Crystal & Symmetry & System & Method & Result & experiment \\
\hline
MnSnGe & I4mm & spins parallel & r2SCAN & N(E) within ~0.4 eV of EF 0.446 states/eV per atom; spin polarisation of the electronic states near the Fermi level -15.33 %; largest on-site spin moment 3.054 Bohr magnetons & - \\
Pb6S2SeTe3 & C2/m & - & SevenNet-0 (machine-learned potential) & ΔEf -0.49 eV per atom & - \\
GaBiS & R-3m & - & r²SCAN+rVV10 & calculated bandgap 0.00 eV & - \\
Y5Mo2O12 & C2/m & - & r2SCAN & ΔEf -3.41 eV per atom & - \\
Ni4B3 & Pnma, #62 & at 3 GPa & r2SCAN & mean atomic volume 8.1 Å^3/atom & Ni4B3 (Pnma) at ambient pressure: volume 8.36 Å³/atom (diffraction) \\
ordered Sn0.5Ge0.5S0.5Se1.5 & P2_1/m, #11 & +3% biaxial strain in the (100) plane & HSE06+D3 & mean atomic volume 25.1 Å^3/atom & - \\
ScInSe2O8 & P-3m1 & - & MACE-MPA-0 (machine-learned potential) & ΔEf -1.44 eV per atom & - \\
In3GaAl2PN5 & Cm, #8 & - & PET-MAD-S 1.6 (machine-learned potential) & G_Hill 67.86 GPa; E_VRH 175.5 GPa; Poisson's ratio (Hill) 0.293; Vickers hardness predicted by an empirical model 10.25 GPa; longitudinal acoustic velocity (polycrystalline average) 6.473 km s⁻¹; aggregate shear-wave velocity VS 3.501 km s⁻¹ & - \\
MoTlOCl4 & C2, #5 & +1% uniaxial strain along [001] & rev-vdW-DF2 & largest on-site spin moment 0.771 Bohr magnetons; strain energy 0.147 meV atom⁻¹; uniaxial normal stress (compression negative) 0.295 GPa & - \\
LaScO3 (lanthanum scandate) & Imma, #74 & - & MACE-MPA-0 (machine-learned potential) & mean atomic volume 13.5 Å^3/atom & LaScO3 (Pnma): volume 13.31 Å³/atom (diffraction) \\
Ag12Ga3Sn & P4/mmm & - & PET-OMat-S (machine-learned potential) & second-order elastic constant C44 29.94 GPa; Poisson's ratio (Hill) 0.408; longitudinal acoustic velocity (polycrystalline average) 3.240 km s⁻¹; aggregate shear-wave velocity VS 1.278 km s⁻¹; elastic Debye temperature θD 164.4 K & - \\
PtNi7 & P-6m2, #187 & +1.2% biaxial strain in the (0001) plane & r2SCAN & length of lattice vector a 5.078 Å; lattice parameter c 4.099 Å; mass density 10.99 g/cm³; average nearest-neighbor distance ⟨dNN⟩ 2.498 Å; shortest Pt nearest-neighbour distance 2.539 Å; longest Pt bond length in the first coordination shell 2.544 Å & - \\